First-principles data

compound, symmetry, lab value, theory, volume [Å^3/atom]
rock-salt TiC, Fm-3m, volume = 10.13 Å³/atom (diffraction), SevenNet-0 (machine-learned potential), 10.2